{"compound": "Hg3 Se4 Zn1", "space_group": "P-43m", "method": "revPBE+D3", "volume [Å³/atom]": 26.6}
{"compound": "Al1 In1 N2", "space_group": "R-3m", "method": "PBEsol", "volume [Å³/atom]": 10.4}
{"compound": "Sb2 Sr1 Zn2", "space_group": "P-3m1", "system": "(0001)-plane biaxial strain: +3%", "experiment": "unstrained Sb2 Sr1 Zn2 (P-3m1): volume 27.06 Å³/atom (diffraction)", "method": "PET-OMAD-S (machine-learned potential)", "volume [Å³/atom]": 27.2}
{"compound": "C1 N1 Ta1 Ti1", "space_group": "P4/mmm", "method": "LDA", "volume [Å³/atom]": 10.0}
{"compound": "Au1 Cs1", "space_group": "Pm-3m", "system": "(110)-plane biaxial strain: +1.6%", "experiment": "unstrained Au1 Cs1 (Pm-3m): volume 38.71 Å³/atom (diffraction)", "method": "AM05", "volume [Å³/atom]": 37.9}
{"compound": "B1 CaS", "system": "under 1 GPa pressure", "experiment": "CaS (Fm-3m) at ambient pressure: volume 23.03 Å³/atom (diffraction)", "method": "PBEsol+D3", "volume [Å³/atom]": 21.7}
{"compound": "As2 Ca1 Mg2", "space_group": "P-3m1", "experiment": "volume 23.26 Å³/atom (diffraction)", "method": "PBEsol+D3(BJ)", "volume [Å³/atom]": 22.2}
{"compound": "NaCl-type SrTe", "method": "PBEsol", "volume [Å³/atom]": 36.1}
{"compound": "In2PN", "space_group": "P-4m2", "method": "PET-OMAD-S (machine-learned potential)", "volume [Å³/atom]": 20.0}
{"compound": "Ga1 Sb1", "system": "uniaxially strained by +3% along [001]", "method": "r2SCAN+rVV10", "volume [Å³/atom]": 28.8}
{"compound": "fluorite-type PtAl2", "system": "under 3 GPa pressure", "experiment": "PtAl2 (Fm-3m) at ambient pressure: volume 17.20 Å³/atom (diffraction)", "method": "LDA", "volume [Å³/atom]": 16.4}
{"compound": "Al2 As1 In1 P2", "space_group": "I-4m2", "method": "revTPSS", "volume [Å³/atom]": 23.0}
{"compound": "Nb", "experiment": "volume 17.98 Å³/atom (diffraction)", "method": "PBE", "volume [Å³/atom]": 18.1}
{"compound": "La1 P1", "space_group": "P63/mmc", "experiment": "La1 P1 (Fm-3m): volume 27.18 Å³/atom (diffraction)", "method": "PBEsol", "volume [Å³/atom]": 27.5}
{"compound": "α-Ta2C", "space_group": "P-3m1", "system": "at 3 GPa", "experiment": "Ta2C (P-3m1) at ambient pressure: volume 13.77 Å³/atom (293 K, diffraction)", "method": "PET-OMAD-S (machine-learned potential)", "volume [Å³/atom]": 13.4}
{"compound": "Ag2 Cd1 S2", "space_group": "P-3m1", "method": "vdW-DF-C09", "volume [Å³/atom]": 19.2}
{"compound": "C1 N1 Ti1 W1", "space_group": "P4/mmm", "method": "r2SCAN", "volume [Å³/atom]": 10.0}
{"compound": "MoSi2-type HfPd2", "method": "PET-OMAD-S (machine-learned potential)", "volume [Å³/atom]": 16.5}
{"compound": "NaCl-type CsF", "experiment": "volume 27.11 Å³/atom (diffraction)", "method": "PBE", "volume [Å³/atom]": 28.3}
{"compound": "calcite-type MgCO3", "experiment": "volume 9.29 Å³/atom (diffraction)", "method": "MACE-MPA-0+D3(BJ) (machine-learned potential)", "volume [Å³/atom]": 9.4}
{"compound": "A15 Mo3Ge", "space_group": "Pm-3n", "method": "PBEsol", "volume [Å³/atom]": 14.8}
{"compound": "cubic Mg2Ge", "system": "under 3 GPa pressure", "method": "PBEsol", "volume [Å³/atom]": 20.4}
{"compound": "Al1 Ge1 Li1", "space_group": "I41md", "experiment": "Al1 Ge1 Li1 (F-43m): volume 17.81 Å³/atom (293 K, diffraction)", "method": "PBEsol", "volume [Å³/atom]": 20.3}
{"compound": "cubic BN", "system": "uniaxially strained by -3% along [110]", "experiment": "unstrained BN (F-43m): volume 5.91 Å³/atom (diffraction)", "method": "non-SCC DFTB (tight binding)", "volume [Å³/atom]": 6.2}
{"compound": "Ni2Ga3", "space_group": "P-3m1", "system": "+2% biaxial strain in the (0001) plane", "experiment": "unstrained Ni2Ga3 (P-3m1): volume 13.89 Å³/atom (diffraction)", "method": "PET-OMAD-S (machine-learned potential)", "volume [Å³/atom]": 13.9}
{"compound": "chalcopyrite AgGaTe2", "experiment": "volume 29.51 Å³/atom (diffraction)", "method": "PBEsol", "remark": "doubtful", "volume [Å³/atom]": 29.8}
{"compound": "hexagonal NiSe", "space_group": "P63/mmc", "experiment": "volume 15.55 Å³/atom (diffraction)", "method": "LDA", "volume [Å³/atom]": 14.3}
{"compound": "C1 Ca1 Ga1", "space_group": "P4/nmm", "method": "r2SCAN+D3(BJ)", "volume [Å³/atom]": 17.2}
{"compound": "B11 ZrAg", "space_group": "P4/nmm", "system": "under 9 GPa pressure", "experiment": "ZrAg (P4/nmm) at ambient pressure: volume 19.85 Å³/atom (diffraction)", "method": "RPBE", "volume [Å³/atom]": 19.3}
{"compound": "SnSi3", "space_group": "P-4m2", "system": "+0.75% biaxial strain in the (001) plane", "method": "optB88-vdW", "volume [Å³/atom]": 24.7}
{"compound": "α-Zr", "experiment": "volume 23.28 Å³/atom (diffraction)", "method": "PET-OMAD-S (machine-learned potential)", "volume [Å³/atom]": 22.5}
{"compound": "Mg3In2", "space_group": "R-3m", "method": "PET-OMAD-S (machine-learned potential)", "volume [Å³/atom]": 23.0}